Computed values

compound & symmetry & case & experimental value & theory & remark & result \\
\hline
BeLiN & P2₁/c, #14 & (001) surface plane, 9.4 Å thin film & - & r2SCAN+D3(BJ)-ATM & - & calculated band gap 2.0 eV \\
AlIrBaO₆ & P312, #149 & (112̄0) surface plane, 10.1 Å thin film & - & r2SCAN+D3(BJ) & - & VBM depth below vacuum 5.8 eV \\
Hf2CN & P4/nmm & (100) surface, 6.4 Å film & - & r2SCAN+SOC & - & density of states N(E) averaged over approximately E_F ± 0.2 eV 0.495 states/eV per atom \\
CrCoP & Pnma & (001) surface, 9.9 Å film & - & DFT (PBEsol) & - & avg. NN distance r_NN 2.223 Å; film thickness (nucleus to nucleus) 8.598 Å; separation of the closest pair of atoms 2.148 Å \\
RuAl2 & Fddd & P substituting for Ru, 1 in 8 & undoped RuAl2 (Fddd): band gap = 0.3 eV (polycrystal, 95% dense, Arrhenius fit of resistivity above 500 K) & hybrid DFT (HSE06) & - & calculated largest energy gap near the Fermi level 0.293 eV; calculated gap between the highest occupied and lowest unoccupied levels 0.000 eV \\
rhombohedral potassium metaniobate & - & Ta_K center, sublattice concentration 1/7 & - & hybrid DFT (HSE06) & doubtful: the moment doesn't fit the electron count, so bands are partly filled on this k-mesh & calculated largest energy gap near the Fermi level 2.150 eV; calculated gap between the highest occupied and lowest unoccupied levels 0.000 eV; total magnetization of the cell 1.25 Bohr magnetons; max. atomic spin moment m_s 0.361 Bohr magnetons \\
Ag₂GeSSe₂ & Cmc2₁, #36 & (100) surface plane, 18.2 Å thin film & - & hybrid DFT (HSE06) & - & VBM depth below vacuum 5.9 eV \\
AlAu & Pnma, #62 & (100) surface plane, 6.2 Å thin film & - & DFT (r2SCAN) & - & density of states N(E) averaged over approximately E_F ± 0.2 eV 0.299 states/eV per atom \\
Al₂NiPd₆ & - & thin (001)-oriented layer, ~12 Å slab cut parallel to {110} of the tetragonal parent structure, with Mg occupying the outermost Al sites & - & DFT (r2SCAN) & - & density of states N(E) averaged over approximately E_F ± 0.2 eV 0.546 states/eV per atom; degree of spin polarisation around E_F -47.79 %; max. atomic spin moment m_s 0.969 Bohr magnetons \\
SnGe3Se8 & C2 & - & - & DFT (PBEsol) & - & direction-averaged hole mass m_h (harmonic mean) 0.391 m_e; G_Hill 9.82 GPa; VRH-averaged elastic modulus E 24.60 GPa; isotropic Poisson ratio (VRH) 0.253; longitudinal wave speed c_L in a polycrystal 2.485 km s⁻¹; polycrystalline transverse sound velocity 1.428 km s⁻¹ \\
C15 ZrMo2 & Fd-3m & Hf substituting for Zr, 1 in 8 & - & DFT (r2SCAN) & - & density of states N(E) averaged over approximately E_F ± 0.4 eV 0.568 states/eV per atom \\
silver metaborate & I4̄2d, #122 & (110) surface plane, 11.5 Å thin film & - & revTPSS & - & VBM depth below vacuum 5.6 eV \\
Mo₂Nb₂Ta₃P₇ & P3m1, #156 & Hf_Nb center (site 2 of 2), sublattice concentration 1/6 & - & BEEF-vdW & doubtful: it includes the strain energy of another functional's geometry & substitution energy -0.2 eV \\
double perovskite ZnUBa₂O₆ & - & vanadium replacing U, sublattice concentration 1/4 & - & DFT (r2SCAN) & doubtful & total magnetization of the cell 1 Bohr magnetons \\
La2Fe2O3S2 & I4/mmm & (100) surface, 7.9 Å film & - & hybrid DFT (HSE06) & doubtful: the run may have ended in a false, metastable or unconverged electronic or spin state & density of states N(E) averaged over approximately E_F ± 0.2 eV 0.033 states/eV per atom; degree of spin polarisation around E_F -8.45 %; max. atomic spin moment m_s 3.354 Bohr magnetons \\
ordered Cd₀.₇₅Hg₀.₂₅Se & Pmn2₁, #31 & (010) surface plane, 14.9 Å thin film & - & hybrid DFT (HSE06) & - & surface energy per unit area 0.2 J/m^2 \\
Au6Zn8Ga & R-3 & - & - & r2SCAN+SOC & - & volume per atom 17 A^3/atom \\
SnCdGe₂O₆ & C2/c, #15 & - & - & DFT-LDA & doubtful: it includes the strain energy of another functional's geometry & formation energy from the elements -1.7 eV/atom \\
Hf2TiC2 & C2/m & (100) surface, 9.5 Å film & - & r2SCAN+SOC & - & WF 3.0 eV \\
Nb₂Ta₂C₃ & R3̄m, #166 & (112̄0) surface plane, 7.8 Å thin film & - & HISS & doubtful: it includes the strain energy of another functional's geometry & surface energy per unit area 3.7 J/m^2 \\
1T-platinum ditelluride & - & - & - & HSE12 & - & density of states N(E) averaged over approximately E_F ± 0.4 eV 0.251 states/eV per atom \\
TaTi₂Sb & P4₂/mmc, #131 & Hf_Ta center, sublattice concentration 1/8 & - & DFT (PBEsol) & - & density of states N(E) averaged over approximately E_F ± 0.4 eV 1.283 states/eV per atom \\
Fe2AgS3 & P21/c & - & - & hybrid DFT (HSE06) & - & calculated band gap 0.0 eV \\
YKO₂ & P6₃/mmc, #194 & (112̄0) surface plane, 8.6 Å thin film & - & DFT (r2SCAN) & - & electron affinity (EA) 0.8 eV \\